DFT results

Task: estimate the DFT-PBEsol result for the (100) surface of ZnSr2NAs (P2_1/m) (19.5 Å thin film).
Answer: computed band gap Eg 0.51 eV

Task: estimate the DFT-HSE06 result for the (010) surface of HfAs (Cmcm) (9.7 Å thin film).
Answer: computed band gap Eg 0.00 eV

Q: What does WC give for the (11-20) surface of CrTl2F6 (P-3m1) (8.7 Å thin film)?
A: The computed band gap Eg is 0.00 eV.

Task: estimate the PBEsol+DMFT result for ScTiIr (P-62m).
Answer: computed band gap Eg 0.00 eV

Task: estimate the PBEsol+DMFT result for the (010) surface of NiPd2Te2 (Ibam) (11.3 Å thin film).
Answer: computed band gap Eg 0.00 eV

Task: estimate the HSEsol result for the (100) surface of InPd2BaGe (P4/nmm) (6.7 Å thin film).
Answer: computed band gap Eg 0.00 eV

Q: What does HISS give for Zn4Pd5Pt4 (I4/m)?
A: The computed band gap Eg is 0.00 eV.

Task: estimate the HISS result for CrHfSi (Pnma).
Answer: computed band gap Eg 0.00 eV

Task: estimate the HSE12s result for the (10-10) surface of SnBr2 (P6_3/m) (14.3 Å thin film).
Answer: computed band gap Eg 3.26 eV
Experiment gives bulk SnBr2 (Pnma) a band gap of 3.4 eV (powder, 300 K, diffuse reflectance).

Task: estimate the DFT-r2SCAN result for the (10-10) surface of In2Ag3La (P6_3/mmc) (4.1 Å thin film).
Answer: computed band gap Eg 0.00 eV

Task: estimate the DFT-r2SCAN result for Sn6PdBa2 (P-3m1).
Answer: computed band gap Eg 0.00 eV

Q: What does SOGGA11-X give for AlGaP2S6Se2 (P1)?
A: The computed band gap Eg is 5.01 eV.

Q: What does PBEsol+D3(BJ) give for the (10-10) surface of Ca3STe2 (P6_3/mmc) (3.7 Å thin film)?
A: The computed band gap Eg is 0.45 eV.

Q: What does HSE06+D3(BJ) give for GaAuBrI3 (P1)?
A: The computed band gap Eg is 2.98 eV.

Q: What does OFR2 give for AlNiPdHf (P6_3mc)?
A: The computed band gap Eg is 0.00 eV.

Q: What does DFT-HSE06 give for MgPt2Ga (P63/mmc)?
A: The computed band gap Eg is 0.00 eV.

Task: estimate the PBEsol+DMFT result for the (10-10) surface of Sn2Ga3FeSc3 (P-62m) (6.0 Å thin film).
Answer: computed band gap Eg 0.00 eV

Q: What does DFT-r2SCAN give for the (11-20) surface of LaCsTe2 (R-3m) (4.7 Å thin film)?
A: The computed band gap Eg is 2.72 eV.

Task: estimate the DFT-HSE06 result for the (100) surface of Fe2Pd8Ag (C2/m) (19.8 Å film).
Answer: computed band gap Eg 0.00 eV

Task: estimate the DFT-HSE06 result for the (10-10) surface of Zn2Cd3MgS6 (P31m) (6.0 Å thin film).
Answer: computed band gap Eg 3.47 eV

Q: What does DFT-PBEsol give for Co3B (Pnma)?
A: The computed band gap Eg is 0.00 eV.
In experiments on it, the band gap is 0 eV (a metal, no gap).

Q: What does DFT-r2SCAN give for a (100) film of Fe10Si (with a thickness of about 10 Å)?
A: The computed band gap Eg is 0.00 eV.

Task: estimate the TASK result for a sheet of NbW2S3Te3 (Cm) (3 layers).
Answer: computed band gap Eg 0.00 eV

Q: What does BEEF-vdW give for the (100) surface of Pd8Al2Sb (C2/m) (19.8 Å film)?
A: The computed band gap Eg is 0.00 eV.

Task: estimate the r²SCAN-L result for PtCoO3 (Cmmm).
Answer: computed band gap Eg 0.00 eV

Task: estimate the PBEsol+DMFT result for PdPtFe2 (P4/mmm).
Answer: computed band gap Eg 0.00 eV

Task: estimate the DFT-HSE06 result for the (11-20) surface of ZrTi3C2S2 (P3m1) (4.8 Å film).
Answer: computed band gap Eg 0.00 eV

Task: estimate the BLYP result for the (010) surface of K2N2F (C2/m) (5.7 Å thin film).
Answer: computed band gap Eg 0.00 eV

Task: estimate the WC result for the (111) surface of OsBa2H6 (Fm-3m) (18.4 Å thin film) (remark: doubtful: the pseudopotential, basis or grid may have caused an error).
Answer: computed band gap Eg 1.88 eV

Task: estimate the DFT-PBEsol result for Al8N4As3P (Cm).
Answer: computed band gap Eg 0.00 eV

Task: estimate the DFT (LDA) result for the (010) surface of Cu2SiTe3 (Cc) (12.5 Å thin film).
Answer: computed band gap Eg 0.00 eV

Q: What does DFT-HSE06 give for the (110) surface of Au4TiMg (P4/mmm) (9.6 Å thin film)?
A: The computed band gap Eg is 0.00 eV.